First-principles data

| Crystal | Symmetry | System | measured | Theory | Remark | Result |
|---|---|---|---|---|---|---|
| Cu₂MgSiS₂Se₂ | Fmm2 | - | - | PET-OMAD-S (machine-learned potential) | - | enthalpy of formation -0.63 eV per atom |
| PtZr₃S₃Se₅ | P3m1 | - | - | r²SCAN+rVV10 | - | cell volume per atom 23.4 Å3/atom |
| VMoTe₄ | P6̄m2 | - | - | PBEsol+DMFT | - | max. long-lived d moment (PM state) 0.761 μ_B; max. d-shell μ_inst 2.007 μ_B; mass enhancement factor 1.715 |
| Sn₂Ca₂GeP | P4mm | - | - | r2SCAN | - | ρλ along the c-axis 57.15 10⁻¹⁶ Ω m² |
| InGeGaSe₃ | Fmm2 | - | - | HISS | - | computed band-gap energy 0.00 eV |
| AuSr₂P | Fm3̄m | - | - | rMS-RPBEl | - | CBM effective mass 0.17 m0 |
| Hf₅Se | C2/m | - | - | LDA | doubtful: it includes the strain energy of another functional's geometry | enthalpy of formation -0.22 eV per atom |
| Ti₂Se | P6₃/mmc | in the Ti₂Te lattice | - | PBEsol | without LO-TO splitting | ω_max(Γ) 254 cm⁻¹ |
| chalcopyrite cadmium germanium phosphide | I4̄2d | under biaxial strain of -0.5% in the (001) plane | unstrained CdGeP2 (I-42d): volume 22.15 Å³/atom (diffraction) | LDA | - | cell volume per atom 21.7 Å3/atom |
| CsOsF₆ (cesium hexafluoroosmate(V)) | R3̄ | ε_[11̄00] = +1.5%, uniaxial | - | PBEsol | - | wavenumber of the lowest-lying optical phonon at the Brillouin zone centre (negative if imaginary) 39.41 cm⁻¹ |
| PdZr₂N | P6₃/mmc | - | - | PBEsol | - | cell volume per atom 15.3 Å3/atom |
| Ag₂Sr₂PAs | P6̄m2 | under 3 GPa pressure | - | r2SCAN | - | wavenumber of the lowest-lying optical phonon at the Brillouin zone centre (negative if imaginary) 64.61 cm⁻¹ |
| ordered K₂Te₀.₅Se₀.₅ | P4/mmm | - | - | HISS+SOC | - | K_0 16 GPa |
| Sr6Bi3IBr2 | C2/m | +3% biaxial strain in the (001) plane | - | HSE06 | - | cell volume per atom 40.6 Å3/atom |
| AlAg₃ | Cmmm | in the Zn₃Al lattice | - | optPBE-vdW | - | wavenumber of the lowest-lying optical phonon at the Brillouin zone centre (negative if imaginary) 41.83 cm⁻¹ |
| V₂Zr₂CN | P2/m | - | - | r²SCAN+D3(BJ) | - | wavenumber of the lowest-lying optical phonon at the Brillouin zone centre (negative if imaginary) 154.3 cm⁻¹ |
| BaAgAl2Si | Imm2 | - | - | PET-MAD-S 1.6 (machine-learned potential) | - | K_0 58 GPa |
| CdCN₂ (cadmium cyanamide) | R3̄m | under biaxial strain of +0.5% in the (0001) plane | - | evGW0@r²SCAN | - | computed band-gap energy 4.03 eV |
| Ta₂Se | P4/nmm | under biaxial strain of +3% in the (001) plane | - | HSE06+D3(BJ) | - | average DOS within approximately ±0.2 eV of the Fermi level 0.417 states/eV per atom; strain energy E_s 40.36 meV atom⁻¹; mean in-plane stress (negative in compression) 11.71 GPa |
| Sn5CdS6 | C2/m | - | - | HSE06 | - | mean bond length between the Sn site and its 6 nearest neighbours 2.923 Å |
| CdAs₂ (cadmium diarsenide) | I4₁22 | under biaxial strain of -1.5% in the (110) plane | - | PET-OMat-S (machine-learned potential) | - | wavenumber of the lowest-lying optical phonon at the Brillouin zone centre (negative if imaginary) 43.45 cm⁻¹ |
| Sr₂SiF₈ | C2/m | ε_[001] = +3%, uniaxial | - | r²SCANh | - | computed minimum direct energy gap 8.568 eV; strain energy E_s 4.322 meV atom⁻¹; uniaxial normal stress (compression negative) 3.202 GPa |
| Ti2Ag2InGa | P-6m2 | - | - | r2SCAN | - | cell volume per atom 17.5 Å3/atom |
| Fe₄Y₂Si₃Ge | Amm2 | under biaxial strain of -2.4% in the (001) plane | - | r2SCAN | - | average DOS within approximately ±0.2 eV of the Fermi level 0.966 states/eV per atom; strain energy E_s 15.29 meV atom⁻¹; mean in-plane stress (negative in compression) -6.515 GPa |